wurtzite BeO (No. 186)
functional: WC
calculated smallest direct gap: 7.451 eV
observed: band gap 10.6 eV (wurtzite)

trigonal BeZn₂S₂Se (No. 156), under biaxial strain of -1.5% in the (0001) plane
functional: rSCAN
calculated smallest direct gap: 2.563 eV

tetragonal KInSe₂ (No. 140), constrained to the TlInSe₂ lattice
functional: HSE06@PBE
calculated smallest direct gap: 2.732 eV
observed: KInSe2 (C2/c): band gap 2.71 eV (film, UV/visible spectroscopy)

rock-salt CaSe (Fm-3m)
functional: HSE06@PBE
calculated smallest direct gap: 4.119 eV
observed: smallest direct gap 4.9 eV (NaCl structure, 2 K, at X)